Compound & Symmetry & Case & experiment & Theory & Remark & Result \\
\hline
Ta2NbCN2 & Pm & +2.25% uniaxial strain along [010] & - & r2SCAN+rVV10 & - & density of states N(E) averaged over approximately E$_{F}$ ± 0.2 eV 0.215 states/eV per atom \\
trigonal HfTa$_{5}$C$_{6}$ & P$\bar{3}$m1 & - & - & DFT (r2SCAN) & - & density of states N(E) averaged over approximately E$_{F}$ ± 0.4 eV 0.281 states/eV per atom \\
trigonal Cd$_{2}$HgZn$_{3}$Se$_{6}$ & P3m1 & - & - & MACE-MPA-0+D3(BJ) (machine-learned potential) & - & C$_{44}$ 11.71 GPa \\
Li2NiW2O8 & P-1 & -1.5% biaxial strain in the (010) plane, other dimensions held & Li2NiW2O8 (P-1): ordered moment = 1.8 μB (for Ni, at 1.5 K, by neutron diffraction, on a powder) & DFT (PBEsol) & - & maximum spin magnetic moment on a single atom 1.502 Bohr magnetons; strain energy 5.261 meV/atom; mean in-plane normal stress in the tension-positive convention -4.798 GPa \\
cubic Pb$_{2}$LaNbO$_{6}$ & Fm$\bar{3}$m & - & - & DFT (PBE) & doubtful: it includes the strain energy of another functional's geometry & formation energy from the elements -2.16 eV atom⁻¹ \\
cubic NaTaO$_{3}$ & Pm$\bar{3}$m & under an applied pressure of 4 GPa & NaTaO3 (perovskite, Pnma) at ambient pressure: band gap = 4.0 eV (powder, diffuse reflectance) & r2SCAN+D3(BJ)-ATM+SOC & - & calculated band gap 2.73 eV \\
wurtzite MgTe & - & - & - & DFT (r2SCAN) & without LO-TO splitting & top zone-centre optical mode 267 cm-1 \\
orthorhombic LaCoAl$_{4}$ & Pmma & - & volume = 18.40 Å³/atom (diffraction) & CHGNet 0.3.0 (machine-learned potential) & - & cell volume per atom 18.4 A^3/atom \\